First-principles data

Measurements on unstrained SiC (4H polytype, P63mc) find a band gap of 3.26 eV. When 51R-silicon carbide in R3m, no. 160 (uniaxially strained by +3.6% along [0001]) is calculated with GFN1-xTB (tight binding), the calculated bandgap is 2.18 eV.
We ran hybrid DFT (HSE06) on NaTi2PbO6 in C2/c, no. 15 and found that its calculated bandgap is 0.00 eV.
When BiTeSe3 in P2_1/m, no. 11 (at a pressure of 0.5 GPa) is calculated with BEEF-vdW, the calculated bandgap is 0.00 eV.
We ran hybrid DFT (HSE06) on AuGaGeSe4 in I-4, no. 82 and found that its calculated bandgap is 1.65 eV.
We ran hybrid DFT (HSE06) on PbCoF4 in C2/m and found that its calculated bandgap is 4.52 eV.
We ran DFT (PBEsol) on Co2NiGa3 in P4/mmm, no. 123 and found that its calculated bandgap is 0.00 eV.
When ScB4N5 in Imm2, no. 44 is calculated with HSE12s, the calculated bandgap is 1.29 eV.
We ran HSEsol on UAuSb2 in P4/nmm (+3% biaxial strain in the (001) plane, other dimensions held) and found that its calculated bandgap is 0.00 eV.